Simulation summary

Crystal & Space group & System & expt. & Theory & Remark & ω$_{max}$(Γ) [1/cm] \\
\hline
TlScSe$_2$ & R$\bar{3}$m, No. 166 & - & - & GGA-PBEsol & without LO-TO splitting & 264 \\
rock-salt PbSe & Fm-3m & - & zone-centre TO phonon 44 cm⁻¹ (300 K) & DFT-LDA & without LO-TO splitting & 53 \\
vacancy-ordered double perovskite Cs$_2$TeCl$_6$ & - & (001) biaxial strain, ε = -1% & unstrained Cs2TeCl6 (Fm-3m): highest zone-centre phonon 289 cm⁻¹ (single crystal, Raman) & GGA-PBEsol & without LO-TO splitting & 280 \\
Ga$_2$LuLaO$_6$ & P4/mmm, No. 123 & - & - & SevenNet-0 (machine-learned potential) & without LO-TO splitting & 754 \\
indium gallium aluminum oxide In$_{2}$GaAlO$_{6}$ & P-6m2, #187 & - & - & SevenNet-l3i5 (machine-learned potential) & without LO-TO splitting & 678 \\
PdF2 & P42/mnm & on the lattice of CoF2 & - & GGA-PBEsol & without LO-TO splitting & 597 \\
ZnSn$_4$S$_5$ & I4/mmm, No. 139 & - & - & MACE-MPA-0 (machine-learned potential) & without LO-TO splitting & 328 \\
MgPb$_2$Se$_2$Te & P$\bar{3}$m1, No. 164 & - & - & GGA-PBEsol & without LO-TO splitting & 211 \\
GaInAsBi & P3m1, No. 156 & - & - & MACE-MPA-0 (machine-learned potential) & without LO-TO splitting & 209 \\
SnTaS$_4$ & P$\bar{6}$m2, No. 187 & - & - & PBE+D3(BJ) & without LO-TO splitting & 382 \\
Mg2Cd2Se3Te & P3m1 & +3.6% biaxial strain in the (0001) plane, other dimensions held & - & SevenNet-0+D3(BJ) (machine-learned potential) & without LO-TO splitting & 272 \\
niccolite (NiAs) & - & pressure: 5 GPa & - & PET-MAD-S 1.6 (machine-learned potential) & without LO-TO splitting & 317 \\
Ba2ZrPbO6 & P4/mmm & - & - & SevenNet-l3i5 (machine-learned potential) & without LO-TO splitting & 641 \\
γ-Mg$_2$SiO$_4$ & - & - & highest zone-centre phonon 834 cm⁻¹ (Raman) & r2SCAN meta-GGA & without LO-TO splitting & 835 \\
Ni$_7$Pd$_2$Fe$_2$Mn & Pmm2, No. 25 & - & - & SevenNet-l3i5 (machine-learned potential) & without LO-TO splitting & 274 \\
PdSr$_4$O$_6$ & R$\bar{3}$c, No. 167 & at the lattice parameters of Ca$_4$PdO$_6$ & - & GGA-PBE & without LO-TO splitting & 593 \\